| compound | symmetry | system | theory | remark | result | expt. |
|---|---|---|---|---|---|---|
| Sc6Rh8Pb3 | P4/mmm | - | r2SCAN meta-GGA | - | theoretical energy gap 0.00 eV | - |
| scheelite-type MoCaO₄ | - | - | r2SCAN meta-GGA | - | atomic volume 12.9 Å3/atom | volume 12.98 Å³/atom (diffraction) |
| Wadsley–Roth Nb₉O₂₅P | I4̄ | - | r2SCAN meta-GGA | - | atomic volume 13.4 Å3/atom | volume 13.31 Å³/atom (diffraction) |
| Fe₂TaSc | Fm3̄m | - | r2SCAN meta-GGA | - | K0 111 GPa | - |
| ZrThO₄ | C2/c | - | r2SCAN meta-GGA | - | shear elastic modulus 75 GPa; elastic modulus 196 GPa | - |
| CdCu₂GeSe₃S | Cm | - | r²SCAN+rVV10 | - | K0 70 GPa | - |
| Pt₅Nb₂Ti₂ | I4mm | - | r2SCAN meta-GGA | the magnetic order is undecided | magnetization M 0.07 μB per atom | - |
| Cu₂Li₂SiTe₃Se | Pmn2₁ | - | r2SCAN meta-GGA | - | shear elastic modulus 22 GPa; elastic modulus 57 GPa | - |
| IrPtO₄ | Cmmm | (010) slab, slab: large | r2SCAN meta-GGA | - | ΔE_OH* (r2SCAN) 0.20 eV; ΔE_OOH* (r2SCAN) 3.29 eV; ΔEad(OH) − ΔEad(OOH) from DFT with r²SCAN -3.09 eV | - |
| TiO₂ | Cmcm | - | r²SCAN+U | - | ΔEf -3.23 eV atom⁻¹ | TiO2 (phase not stated): formation enthalpy -912 kJ/mol (rhombic form) |
| B2AsP | P3m1 | - | r2SCAN meta-GGA | - | D_calc 4.18 g/cm3; energy relative to competing phases 49 meV per atom; E_coh per atom 4.90 eV atom⁻¹ | - |
| Bi₂SrO₄ | C2/m | - | r²SCAN+rVV10, with faces that a learned potential relaxed and DFT didn't | - | energy of formation of a 5 nm nanocrystal based on surface slabs optimised with an ML potential instead of DFT -1.850 eV atom⁻¹ | - |
| Sr2NiO4 | Pnma | (001) surface | r2SCAN meta-GGA | - | surface energy per unit area 0.72 J m-2 | - |
| K2(SH)(SeH) | Pm | - | derived from HSE06, and from the study of self-trapping (r²SCAN+rVV10, with the carrier's self-interaction removed), with any spin-orbit correction | - | theoretical energy gap, corrected for any spin-orbit coupling, minus the depth of the self-trapped hole (STH) state measured from the VBM 1.95 eV | - |
| lithium niobate-type MgGeO₃ | - | - | HSE06 with spin-orbit coupling | - | minimum direct gap minus fundamental gap from HSE06 with spin-orbit coupling 0.07 eV; HSE06 energy gap without minus with spin-orbit interaction 0.00 eV | - |
| Y3BiO3 | C2/m | - | DFT (PBEsol) | - | K0 103 GPa | - |
| Ti₂GeSi₃ | C2 | (010) slab | r2SCAN meta-GGA | - | surface energy per unit area 1.67 J m-2 | - |
| Gd₂La₄O₉ | C2/m | - | HSE06 hybrid DFT | - | theoretical minimum direct band gap 4.94 eV; D_calc 6.98 g/cm3; energy relative to competing phases 26 meV per atom | - |
| Mn2Pt6B | Fm-3m | - | r2SCAN meta-GGA | - | D_calc 16.35 g/cm3; energy relative to competing phases -30 meV per atom; E_coh per atom 5.73 eV atom⁻¹; total density of states (TDOS) at EF 0.41 per eV per atom | - |
| Al₆KCsO₄N₄ | P4̄2₁m | - | r²SCAN+rVV10 | - | ΔEf -2.13 eV atom⁻¹ | - |
| TaCuSe₂ | P6₃mc | - | r2SCAN meta-GGA | - | atomic volume 18.7 Å3/atom | - |
| orthorhombic Bi₂SiO₅ | Cmc2₁ | - | r2SCAN meta-GGA | - | self-trapped hole (STH) binding energy 0.34 eV; depth of the hole polaron level 1.19 eV | - |
| W₃TeS₅ | Cm | - | a fit to the RPA's screening (on r²SCAN's bands) | - | inverse range of the dielectric screening 1.36 Å⁻¹ | - |
| Sn₃Mg₃O₆N₂ | R3̄m | (022̄1) slab | r2SCAN meta-GGA | - | surface energy per unit area 1.56 J m-2 | - |
| BiCsTe₂ | P6₃/mmc | (101̄0) slab | r²SCAN+rVV10 | - | surface energy per unit area 0.34 J m-2 | - |
| Co3Al3Si | R-3m | (01-12) surface | r2SCAN meta-GGA | - | electron work function 4.51 eV | - |
| LuLaSiO₅ | P2₁/c | - | r2SCAN meta-GGA | - | atomic volume 13.4 Å3/atom | - |
| Ga₂MgN₂ | P6₃/mmc | - | r2SCAN meta-GGA | - | ΔEf -0.66 eV atom⁻¹ | - |
| CdMgAs₄ | F222 | (311) slab | r2SCAN meta-GGA | may be polar | surface energy per unit area 0.59 J m-2 | - |
| MnThSi | P4/nmm | - | r2SCAN meta-GGA | - | D_calc 8.40 g/cm3; energy relative to competing phases -6 meV per atom; E_coh per atom 5.17 eV atom⁻¹; total density of states (TDOS) at EF 0.43 per eV per atom | - |
| Rh₂BaSe₄ | Pmmn | - | r²SCAN+rVV10 | - | D_calc 6.22 g/cm3; energy relative to competing phases 57 meV per atom; E_coh per atom 4.53 eV atom⁻¹ | - |
| Ru7PtB16 | Imm2 | - | r2SCAN meta-GGA | - | atomic volume 9.1 Å3/atom | - |